MoSi2-type AlAu2 (I4/mmm), (001) in-plane biaxial strain of +1%, no out-of-plane cell relaxation | SOGGA | minimum optical phonon frequency ω_min at the Γ point (imaginary modes negative): 92.80 cm^-1
tetragonal Cs2PoBr2Cl4 (I4/mmm) | PBEsol | average electron effective mass: 0.53 mₑ
rhombohedral GaBa (R-3m), uniaxial [11-20] strain of +3%, laterally clamped | HISS | ΔE vs. the undeformed cell: 5.805 meV/atom | uniaxial stress σ (positive in tension): 1.661 GPa
LaScIn2O6 (R-3), +0.8% uniaxial strain along [11-20] | r2SCAN | ΔE vs. the undeformed cell: 0.547 meV/atom | uniaxial stress σ (positive in tension): 1.450 GPa
rhombohedral TiZr3Te8 (R-3m) | rVV10 (remark: doubtful) | DOS near EF (about ±0.4 eV): 0.402 states/eV per atom
tetragonal CaCsP (P4/nmm), (001) plane strained biaxially by +1% | PET-OMat-S (machine-learned potential) | cell volume per atom: 35.9 Å^3/atom
hexagonal Mo3TiN4 (P-6m2) | PBEsol | cell volume per atom: 9.7 Å^3/atom
cubic AgCaSrSb (F-43m) | MACE-MPA-0 (machine-learned potential) (remark: without LO-TO splitting) | ω_max(Γ): 136 cm^-1
orthorhombic FeLiF4 (Cmmm), +1.6% uniaxial deformation along [100] | r²SCAN+rVV10 | maximum spin magnetic moment on a single atom: 4.120 μB | ΔE vs. the undeformed cell: 1.456 meV/atom | uniaxial stress σ (positive in tension): 2.706 GPa
tetragonal Ag8ScZr (P4/m) | r²SCAN+SOC | E_form: -0.12 eV atom⁻¹
cubic MoCaSrBaO6 (F-43m) | DD-r²SCANH | calculated band gap: 4.19 eV
rhombohedral AlB4P5 (R3m) | r2SCAN (remark: without LO-TO splitting) | ω_max(Γ): 793 cm^-1
cubic germanium(IV) selenide (GeSe2) (Pa-3), in the PbSe2 lattice | HSE06 | calculated minimum vertical band gap: 1.044 eV [experiment: unstrained GeSe2 (P21/c): band gap 2.5 eV (crystalline)]
tetragonal Na2RbCsSe2 (P4mm) | LDA | cell volume per atom: 29.8 Å^3/atom
cubic GaRh2Mn (Fm-3m), -1.5% uniaxial deformation along [001] | r2SCAN | density: 10.11 g/cm^3 | mean nearest-neighbour (NN) spacing: 2.603 Å | distance from manganese to the closest atom in its first coordination shell: 2.603 Å | longest Mn bond length in the first coordination shell: 2.603 Å | average transverse strain: 0.521 %
trigonal Zn3Cd3S4Se2 (P3m1) | HSEsol | calculated minimum vertical band gap: 2.091 eV
orthorhombic Pt2TaZn (Pmm2) | r2SCAN | cell volume per atom: 15.5 Å^3/atom
LiMnO2 (P2/c) | PBEsol+DMFT | calculated band gap: 2.06 eV
rhombohedral Ir4As4TeSe3 (R3) | optB88-vdW (remark: without LO-TO splitting) | ω_max(Γ): 261 cm^-1
orthorhombic Mo6TaTi (Amm2) | HSE06 | DOS near EF (about ±0.2 eV): 0.494 states/eV per atom | GH: 97.45 GPa | Young's modulus (Voigt–Reuss–Hill average): 259.4 GPa | Hill-averaged Poisson ratio: 0.331 | polycrystalline longitudinal sound velocity: 6.012 km s⁻¹ | transverse wave speed cT in a polycrystalline solid: 3.023 km s⁻¹
trigonal VSTe (P3m1) | HSE06+D3(BJ) (remark: doubtful) | GH: 16.70 GPa | Young's modulus (Voigt–Reuss–Hill average): 44.21 GPa | elastic stiffness c11: 84.57 GPa | elastic stiffness c12: 59.44 GPa | elastic stiffness c13: 12.64 GPa | elastic stiffness c33: 61.09 GPa
rhombohedral MgSrC2O6 (R-3) | r2SCAN | minimum optical phonon frequency ω_min at the Γ point (imaginary modes negative): 89.28 cm^-1 | ⟨ε∞⟩: 2.614 | orientationally averaged refractive index in the long-wavelength limit: 1.617 | refractive index difference ne − no: -0.166
rhombohedral VTi3C2N2 (R-3m) | PET-OMat-S (machine-learned potential) | E_form: -1.15 eV atom⁻¹
1T-nickel ditelluride | LDA (remark: without LO-TO splitting) | ω_max(Γ): 229 cm^-1
RbLaS2 (R-3m) | HSE06 | calculated band gap: 3.49 eV [experiment: RbLaS2 (R-3m): band gap 3.84 eV (doped, band edge in photoluminescence excitation)]
InGa3As4 (P3m1) | HSE06 | calculated minimum vertical band gap: 0.787 eV [experiment: In0.25Ga0.75As (alloy, F-43m): band gap 1.18 eV (film, strained on GaAs, optical measurement)]
rhombohedral AgLi4Cl5 (R-3m) | LDA | calculated band gap: 3.29 eV
tetragonal Al2RhPt2Ru (P-4m2) | PBEsol | minimum optical phonon frequency ω_min at the Γ point (imaginary modes negative): 84.80 cm^-1
rhombohedral IrKSe2 (R3m) | rev-vdW-DF2 | cell volume per atom: 23.3 Å^3/atom
rock-salt SrO (Fm-3m), +0.75% uniaxial strain along [001] | HSE06+BSE | lowest direct exciton binding energy: 0.433 eV | energy of the first bright exciton: 4.413 eV | 589 nm refractive index with excitonic contributions included: 2.071 [experiment: unstrained SrO (Fm-3m): refractive index 1.87 (at 589.3 nm, 293 K)]
orthorhombic Al2BaSe2Te2 (Cccm), +1% uniaxial deformation along [100] | PBEsol | minimum optical phonon frequency ω_min at the Γ point (imaginary modes negative): 27.70 cm^-1 | ⟨ε∞⟩: 6.349 | orientationally averaged refractive index in the long-wavelength limit: 2.520
Sc2O2S (P-3m1) | LDA (remark: doubtful: it includes the strain energy of another functional's geometry) | E_form: -3.37 eV atom⁻¹ [experiment: Sc2O2S (hexagonal, P63/mmc): formation enthalpy -1828 kJ/mol (298 K)]